Computed values

[LDA] monoclinic ZnCd2Hg3S3Te3 [Cm]: atomic volume = 27.9 Å^3/atom
[SevenNet-0 (machine-learned potential)] cubic perovskite LaMnO3: atomic volume = 12.3 Å^3/atom [measured: LaMnO3 (Pnma): volume = 12.14 Å³/atom (diffraction)]
[RPBE] rhombohedral Mg2TiGeO6 [R3], biaxial ε_∥ = +1.2%, (0001) plane: atomic volume = 10.9 Å^3/atom
[PBE+U] V7MnO12 [R-3]: atomic volume = 10.6 Å^3/atom
[PBE] trigonal TiSiC2 [P3m1], under uniaxial strain of -1.6% in the [1-100] direction: atomic volume = 11.7 Å^3/atom
[MACE-MPA-0 (machine-learned potential)] tetragonal ordered Hf0.5Zr0.5O2 [P-4m2]: atomic volume = 11.5 Å^3/atom
[PBE] monoclinic CaVCl5 [C2/c]: atomic volume = 24.7 Å^3/atom
[PBEsol] monoclinic PbWO5 [Pm]: atomic volume = 13.9 Å^3/atom
[LDA] 4H(b)-TaSe2: atomic volume = 20.3 Å^3/atom [measured: volume = 21.67 Å³/atom (diffraction)]
[rev-vdW-DF2] Mo2S3Te [P3m1]: atomic volume = 19.5 Å^3/atom
[PBEsol] tetragonal Pb3O2Se [I4/mmm]: atomic volume = 21.6 Å^3/atom
[vdW-DF-cx] orthorhombic Re3SnS4Se4 [Pmm2]: atomic volume = 20.5 Å^3/atom
[PBE+D3(BJ)] SbB5N6 [P3m1]: atomic volume = 10.9 Å^3/atom
[PET-OMat-S (machine-learned potential)] PbPdO2 [Imma]: atomic volume = 15.8 Å^3/atom [measured: volume = 15.05 Å³/atom (diffraction)]
[PBEsol] monoclinic PbSn9 [C2]: atomic volume = 27.3 Å^3/atom
[optB86b-vdW] PbGa [I-4m2]: atomic volume = 25.8 Å^3/atom
[PET-OMat-S (machine-learned potential)] monoclinic TaNb2P3 [C2/m]: atomic volume = 16.3 Å^3/atom
[PBE+D3(BJ)] trigonal ZrSSe [P3m1]: atomic volume = 22.9 Å^3/atom
[PBEsol] MgCd3O4 [Pm]: atomic volume = 15.1 Å^3/atom
[Stillinger-Weber (force field)] Zn3S2Se [Imm2], -3% biaxial strain in the (010) plane: atomic volume = 20.3 Å^3/atom
[PBE] tetragonal ordered Sr0.5Ca0.5SnO3 [P4/mmm]: atomic volume = 13.7 Å^3/atom
[GFN1-xTB (tight binding)] cubic W4GaSe8 [F-43m]: atomic volume = 19.9 Å^3/atom
[LDA] ZnAl2CSi [P3m1], at 3 GPa: atomic volume = 15.3 Å^3/atom
[PET-OMAD-S (machine-learned potential)] tetragonal NiCu2Zn [P4/mmm], at p = 1.5 GPa: atomic volume = 11.3 Å^3/atom [measured: NiCu2Zn (P4/mmm) at ambient pressure: volume = 12.01 Å³/atom (diffraction)]
[PET-OMat-S+D3(BJ) (machine-learned potential)] monoclinic CuAsCl4 [C2/m]: atomic volume = 22.6 Å^3/atom
[PBE] orthorhombic Zr2Nb3CN4 [Immm]: atomic volume = 11.5 Å^3/atom
[PBE] Cu3Au-type TaIr3: atomic volume = 15.1 Å^3/atom [measured: volume = 14.67 Å³/atom (diffraction)]
[PBE] NbMo2 [Fmmm]: atomic volume = 16.5 Å^3/atom
[SevenNet-0 (machine-learned potential)] tetragonal HfO2 [P4_2/nmc]: atomic volume = 11.3 Å^3/atom [measured: HfO2 (P21/c): volume = 11.53 Å³/atom (diffraction)]
[PBEsol] B3 AlP: atomic volume = 20.4 Å^3/atom
[PBEsol] orthorhombic NbRuRhCo [Pmmm], biaxial ε_∥ = +1.5%, (001) plane: atomic volume = 13.6 Å^3/atom
[r2SCAN] orthorhombic CaRuO3 [Cmcm]: atomic volume = 11.1 Å^3/atom [measured: CaRuO3 (Pnma): volume = 11.29 Å³/atom (diffraction)]